First-principles data

Formula; Space group; System; Functional; Remark; Result; measured
trigonal ordered MoSSe0.5Te0.5; No. 156; -; rev-vdW-DF2; -; cell volume per atom 20.3 Å³/atom; -
Mn2Fe2PtNi5; P4mm; +0.5% uniaxial strain along [001]; PET-OMat-S (machine-learned potential); -; cell volume per atom 12.1 Å³/atom; -
tetragonal indium lithium oxide InLiO; No. 123; -; MACE-MPA-0 (machine-learned potential); without LO-TO splitting; maximum zone-center phonon frequency (no LO-TO splitting) 362 cm-1; -
orthorhombic Al2B2N3Sb; No. 38; pressure: 6 GPa; r2SCAN+rVV10; -; theoretical Eg 0.00 eV; -
orthorhombic barium metatitanate (BaTiO3); No. 38; (001) in-plane biaxial strain of +2%; MACE-MPA-0 (machine-learned potential); -; cell volume per atom 13.9 Å³/atom; unstrained BaTiO3 (Amm2): volume 12.87 Å³/atom (diffraction)
CsCl-type thallium monobromide; -; -; LDA; -; theoretical lowest direct band-gap energy E_dir 1.306 eV; smallest direct gap 3.02 eV (CsCl structure, 4.2 K, X6+ to X6-)
tetragonal lead(II) titanate; No. 99; (001) in-plane biaxial strain of +2.4%; HSEsol; -; theoretical Eg 2.81 eV; -
trigonal lutetium sesquioxide (Lu2O3); No. 164; -; PET-OMat-S (machine-learned potential); -; cell volume per atom 12.7 Å³/atom; Lu2O3 (I213): volume 14.02 Å³/atom (diffraction)
monoclinic LaYTaNbO8; No. 3; +1.5% equibiaxial strain in (001), other strain components zero; HSE06@PBE; -; theoretical Eg 5.48 eV; -
α-MgH2; P42/mnm; -; GW (G0W0 from PBE); -; theoretical lowest direct band-gap energy E_dir 6.726 eV; -
Ti2CrN3; Immm; +4.5% shear strain between [100] and [010]; GGA-PBE; -; "density of states within about 0.2 eV of the Fermi energy 0.374 states/eV per atom; degree of spin polarisation around EF -18.99 %; maximum site-projected spin moment 2.184 μB; strain-induced change in total energy 8.638 meV per atom; shearing stress 6.572 GPa"; -
orthorhombic intermetallic TaMo; No. 65; [100], [010] shear strain component = +2.4%; GGA-PBE; -; theoretical Eg 0.00 eV; -